PBE run on orthorhombic Co₂Fe₃MnPt₂ (Pmmm) (remark: doubtful: it includes the strain energy of another functional's geometry) finished: E_form = -0.1 eV per atom
PBEsol run on orthorhombic B₄CoFe₃ (Imm2) finished: N(E) within ~0.2 eV of EF = 0.591 states/eV per atom, electron spin polarization in an energy window around EF = -55.35 %, maximum local spin moment = 1.582 μ_B
PET-OMAD-S+D3(BJ) (machine-learned potential) run on tetragonal AlLiN₄Si₂ (I4̄) finished: E_form = -1.4 eV per atom
PBEsol run on tetragonal CsP₂Re₂ (I4/mmm) finished: N(E) within ~0.2 eV of EF = 0.722 states/eV per atom, elastic stiffness c11 = 110.9 GPa, elastic stiffness c12 = 137.2 GPa, elastic stiffness c13 = 31.73 GPa, elastic stiffness c33 = 73.62 GPa, elastic stiffness c44 = 31.40 GPa
PBE run on B1 scandium mononitride, (001) plane strained biaxially by +1% (remark: without LO-TO splitting) finished: highest-frequency Γ mode without LO–TO splitting = 302 cm-1 [experiment: ScN (Fm-3m): highest zone-centre phonon = 340.7 cm⁻¹ (film, spectroscopic ellipsometry)]
LDA run on LaPd5 (P6/mmm) finished: N(E) within ~0.2 eV of EF = 0.842 states/eV per atom
r2SCAN run on orthorhombic Ge₂NiPd (Pmn2₁), (001) plane strained biaxially by -3% finished: atomic volume = 14 Å3/atom
PBEsol run on rhombohedral LiO₂V (R3m) (remark: doubtful: it includes the strain energy of another functional's geometry) finished: E_form = -2.3 eV per atom
SevenNet-l3i5 (machine-learned potential) run on trigonal ordered Cd₀.₃₇₅Zn₀.₆₂₅S (P3m1), uniaxially strained by +1% along [11̄00] finished: elastic strain energy = 0.409 meV/atom, stress along the uniaxial loading direction (positive for tension) = 0.587 GPa
PBEsol run on orthorhombic BaSeTe (Fmmm), (010) plane strained biaxially by +1% finished: atomic volume = 35 Å3/atom
PET-MAD-S 1.6+D3(BJ) (machine-learned potential) run on trigonal C₂PdRb₂ (P3̄m1), (0001) plane strained biaxially by -1.5% finished: atomic volume = 25 Å3/atom [experiment: unstrained C2PdRb2 (P-3m1): volume = 26.30 Å³/atom (diffraction)]
optB88-vdW run on Ca2BiTaO6 (I4/m) finished: hole eff. mass (directional harmonic avg.) = 0.539 mₑ